* CdI2-type GeI2 (P-3m1, no. 164), using the r2SCAN-rVV10 relaxed structure: LAK theoretical band gap 2.30 eV [measured: band gap = 2.59 eV (optical measurement)]
* Cu3MgO6H6Cl2 (P-3m1, no. 164): HSE06+D3 theoretical band gap 3.82 eV
* CrOCl (Pmmn, no. 59), at the r2SCAN+U+rVV10 geometry: CAM-B3LYP theoretical band gap 6.68 eV [measured: band gap = 2.8 eV]
* EuLi2GeS4 (I-42m, no. 121), at the r2SCAN geometry: CAM-B3LYP theoretical band gap 5.23 eV [measured: band gap = 2.54 eV]